Computed values

- Al3PAs2 (space group P3m1): DFT-LDA volume 21.6 Å³/atom
- CdPb₂S₃ (space group Immm, no. 71): CAM-B3LYP volume 25.1 Å³/atom
- MnCr2S4 (space group P-1): HSEsol (remark: doubtful) mean electron effective mass 0.78 m_e
- Au₂Ca₂CoNiP₄ (space group C222, no. 21): r2SCAN+rVV10 (remark: doubtful: it includes the strain energy of another functional's geometry) formation energy -0.56 eV/atom
- AgHf₄N₂Sn (space group P6̄m2, no. 187): r2SCAN+rVV10 volume 16.1 Å³/atom
- LiInSeS (space group I212121): r2SCAN meta-GGA lowest optical phonon at the zone centre (negative if imaginary) 76.66 cm⁻¹
- AlInO₆Sc₂ (space group P2₁/c, no. 14): r2SCAN+D3(BJ) (remark: doubtful: the cell and its end members may not have kept one structure) energy of mixing from ScAlO3 and ScInO3 in the Pnma structure 21.81 meV/atom
- Mg2Zn2Se3Te (space group C2), on the lattice of Cd2Zn2Se3Te: MACE-MPA-0 (machine-learned potential) (remark: without LO-TO splitting) highest zone-center phonon frequency 240 cm-1
- Cd₂SSe₂Sn₂Te (space group Pmm2, no. 25): HSE06 hybrid DFT calculated band gap 0.00 eV
- Zr4CN2 (space group I-4m2): DFT (PBEsol) resistivity from phonons at 300 K (in the basal plane) 40.22 μΩ cm, resistivity from phonons at 300 K (along c) 39.92 μΩ cm, electron-phonon coupling constant λ 0.696, electrons' mean free path at 300 K 3.079 nm
- Mo₅W₂Zr (space group I4/mmm, no. 139), fixed TaW₂Mo₅ cell: HSE06 hybrid DFT calculated band gap 0.00 eV
- B₄Mn₃ (space group Immm, no. 71): r2SCAN meta-GGA mean distance to the nearest neighbour 1.935 Å, lattice constant a 2.943 Å, lattice constant b 3.003 Å, lattice constant c 12.88 Å, mean distance from Mn to its 6 nearest neighbours 2.208 Å; vs experiment: a = 2.96, b = 3.032, c = 12.86 Å (diffraction, on the paper's own axes)
- Cu₂ScSi₂Y (space group Imm2, no. 44): HSE06 hybrid DFT calculated band gap 0.00 eV
- Al₃NbNiW (space group R3m, no. 160): PET-OMat-S (machine-learned potential) highest zone-centre vibration of the computed cell 545.2 cm⁻¹, energy of mixing from W2NiAl3 and Nb2NiAl3 in the R-3m structure -10.25 meV/atom
- AsSc₂ (space group P4/nmm, no. 129): r2SCAN+rVV10 formation energy -1.15 eV/atom
- Sr2RuAlO6 (space group Fm-3m): BLYP+SOC (remark: not the ground state) density of states within about 0.2 eV of the Fermi level 0.247 states/eV per atom, largest spin moment on one atom 1.691 μB, largest orbital moment on one atom, in size 0.033 μB